1. Na2 Te1 [P6₃/mmc]: PBEsol volume 28 Å³ per atom [experiment: Na2 Te1 (Fm-3m): volume 32.60 Å³/atom (diffraction)]